compound & space group & case & method & remark & average volume per atom [Å³ per atom] & observed \\
\hline
Pt$_{5}$In & C2/m & - & PET-MAD-S 1.6 (machine-learned potential) & - & 16.0 & - \\
NbZr$_{3}$Ti$_{2}$N$_{6}$ & P-3m1 & - & HSE & - & 10.8 & - \\
Ga$_{6}$Se$_{5}$S & P3m1 & +0.8% uniaxial strain along [1-100] & rVV10 & - & 25.2 & - \\
Ti$_{3}$Co$_{2}$Cu$_{3}$ & P-62m & - & r²SCAN & - & 13.2 & - \\
TaPtAl & I4mm & - & GGA-PBEsol & - & 15.3 & - \\
hexagonal cadmium(II) telluride & - & +3% biaxial strain in the (11-20) plane & GGA-PBEsol & - & 35.3 & unstrained CdTe (F-43m): volume 34.01 Å³/atom (diffraction) \\
Hf$_{3}$S$_{4}$Se$_{2}$ & Cm & - & r²SCAN+D3(BJ) & - & 23.4 & - \\
boron nitride & F-43m & +1% uniaxial strain along [001] & non-SCC DFTB (tight binding) & - & 6.4 & unstrained BN (F-43m): volume 5.91 Å³/atom (diffraction) \\
TiMoC & R-3m & - & HSE & - & 12.5 & - \\
BAsO4 & F-43m & - & WC & - & 15.9 & BAsO4 (P3121): volume 10.25 Å³/atom (diffraction) \\
platinum monoboride & C2/m & - & HSE & - & 11.5 & PtB (P63/mmc): volume 9.91 Å³/atom (diffraction) \\
Ca$_{4}$SnAs & P4/mmm & - & r²SCAN+D3(BJ) & - & 31.2 & - \\
CsKCa$_{2}$Sb$_{2}$ & P4mm & - & GGA-PBEsol & - & 40.0 & - \\
ZrSnS2Se2 & P-3m1 & - & rVV10 & - & 24.7 & - \\
Mg$_{2}$Sb$_{2}$S$_{4}$BrCl & Cm & - & vdW-DF-cx & - & 22.4 & - \\
2H-BaNiO3 & P63/mmc & -2% uniaxial strain along [0001] & HSE & - & 13.0 & unstrained BaNiO3 (P63/mmc): volume 13.20 Å³/atom (diffraction) \\
Nb2CuSn & P4/mmm & - & DFT-LDA & - & 16.3 & - \\
Ca2FeO3 & Immm & - & HSE & not the ground state & 12.5 & - \\
Cs$_{6}$H$_{4}$IBr & C2/m & - & PET-OMat-S (machine-learned potential) & - & 40.7 & - \\
ordered Zn$_{0.25}$Hg$_{0.75}$Te & R3m & - & r²SCAN & - & 33.7 & - \\
lithium selenogallate & P3m1 & - & DFT-LDA & - & 22.2 & LiGaSe2 (Pna21): volume 22.98 Å³/atom (diffraction) \\
TiSi2S6 & P-31m & - & DFT-LDA & - & 16.5 & - \\
HfPbGe$_{2}$O$_{8}$ & Pmmm & - & r²SCAN+rVV10 & - & 11.2 & - \\
TiIrCu2 & P4/nmm & - & MACE-MPA-0 (machine-learned potential) & - & 13.8 & - \\
NbLiCu$_{4}$ & F-43m & - & optB86b-vdW & - & 13.3 & - \\
tribarium diantimonide & P-3m1 & - & DFT-LDA & - & 41.4 & - \\
MgBeZn2S4 & R3m & - & GGA-PBEsol & - & 18.7 & - \\
zinc metavanadate & Amm2 & - & r²SCAN & - & 14.8 & ZnV2O6 (C2): volume 11.07 Å³/atom (diffraction) \\
CsNa$_{2}$I$_{3}$ & P-3m1 & - & PBEsol0 & - & 39.2 & - \\
MgGa$_{5}$O$_{8}$ & F-43m & - & r²SCAN+D4 & - & 10.6 & - \\
VPtAl$_{2}$ & P4/mmm & - & r²SCAN+SOC & - & 14.1 & - \\
RuPdGe$_{2}$ & P4/mmm & - & HSE & - & 14.4 & - \\